Task: estimate the PBEsol result for vacancy-ordered double perovskite rubidium hexachloroplatinate.
Answer: calculated largest energy gap near the Fermi level 2.714 eV and calculated energy separation between the highest filled and lowest empty states 1.797 eV

Q: What does PBE0@PBE give for a neutral hafnium vacancy defect (Vac$_{\mathrm{Hf}}$) (site 1 of 2) in Hf$_{3}$ZrO$_{8}$ (Amm2, No. 38) (24-atom host supercell)?
A: The calculated largest energy gap near the Fermi level is 2.986 eV, the calculated energy separation between the highest filled and lowest empty states is 2.572 eV, the net μ$_{spin}$ per cell is 4 μ_B and the highest spin moment of any atom is 0.439 μ_B.

Task: estimate the PBE result for orthorhombic perovskite barium titanate.
Answer: calculated largest energy gap near the Fermi level 2.168 eV and calculated energy separation between the highest filled and lowest empty states 2.168 eV
As measured, BaTiO3 (tetragonal, P4mm) has a band gap of 3.3 eV.

Q: What does GFN1-xTB (tight binding) give for W$_{3}$MoSe$_{8}$ (P-6m2, No. 187)?
A: The calculated largest energy gap near the Fermi level is 1.101 eV and the calculated energy separation between the highest filled and lowest empty states is 1.101 eV.

Task: estimate the HSE06@PBE result for SnSSe (P2$_{1}$/m, No. 11).
Answer: calculated largest energy gap near the Fermi level 1.209 eV and calculated energy separation between the highest filled and lowest empty states 1.209 eV
As measured, SnSSe (alloy, P-3m1) has a band gap of 1.59 eV (nanostructure, diffuse reflectance).

Task: estimate the PBE+D3(BJ) result for Bi substituting for Se in Mo2S2SeTe (P3m1) (1 in 4).
Answer: calculated largest energy gap near the Fermi level 0.272 eV and calculated energy separation between the highest filled and lowest empty states 0.000 eV

Task: estimate the RPBE result for Cd substituting for In in ScInN2 (I41/amd) (25% Cd).
Answer: calculated largest energy gap near the Fermi level 1.142 eV and calculated energy separation between the highest filled and lowest empty states 0.000 eV

Task: estimate the HSEsol result for TiP$_{2}$S$_{6}$ (Fdd2, No. 43).
Answer: calculated largest energy gap near the Fermi level 2.356 eV and calculated energy separation between the highest filled and lowest empty states 2.356 eV

Task: estimate the vdW-DF2 result for SnZrS$_{2}$Se$_{2}$ (P3m1, No. 156).
Answer: calculated largest energy gap near the Fermi level 0.620 eV and calculated energy separation between the highest filled and lowest empty states 0.620 eV

Q: What does r²SCAN give for a neutral C vacancy in 2H-SiC (P63mc) (under +1.5% of biaxial strain in the (0001) plane, 36-atom cell)?
A: The calculated largest energy gap near the Fermi level is 1.186 eV and the calculated energy separation between the highest filled and lowest empty states is 0.000 eV.
As measured, undoped SiC (2H, P63mc) has a band gap of 3.33 eV.

Q: What does PBEsol give for Sc$_{2}$InN$_{3}$ (C2/m, No. 12)?
A: The calculated largest energy gap near the Fermi level is 0.930 eV and the calculated energy separation between the highest filled and lowest empty states is 0.930 eV.

Q: What does HSE06 give for hexagonal GdH$_{3}$O$_{3}$?
A: The calculated largest energy gap near the Fermi level is 5.353 eV, the calculated energy separation between the highest filled and lowest empty states is 5.353 eV and the highest spin moment of any atom is 6.852 μ_B.

Task: estimate the HSE06@PBE result for Tl$_{4}$GeSnF$_{12}$ (P-3m1, No. 164).
Answer: calculated largest energy gap near the Fermi level 5.148 eV and calculated energy separation between the highest filled and lowest empty states 5.148 eV

Task: estimate the r²SCAN result for a neutral lithium vacancy defect (Vac$_{\mathrm{Li}}$) in Nowotny–Juza lithium zinc phosphide (24-atom host supercell).
Answer: calculated largest energy gap near the Fermi level 1.634 eV and calculated energy separation between the highest filled and lowest empty states 0.000 eV
As measured, undoped LiZnP (F-43m) has a band gap of 2.04 eV (optical measurement at room temperature).

Q: What does HSE06@PBE give for M'-YTaO4 (P2/c)?
A: The calculated largest energy gap near the Fermi level is 5.972 eV and the calculated energy separation between the highest filled and lowest empty states is 5.972 eV.
In experiments on it, the optical gap is 5.1 eV (at an unstated temperature, from absorption and luminescence, on a powder).

Task: estimate the HSE06 result for a neutral silicon vacancy defect (Vac$_{\mathrm{Si}}$) in titanium orthosilicate (P-6m2, No. 187) (36-atom host supercell).
Answer: calculated largest energy gap near the Fermi level 2.399 eV, calculated energy separation between the highest filled and lowest empty states 0.928 eV, net μ$_{spin}$ per cell 4 μ_B and highest spin moment of any atom 0.765 μ_B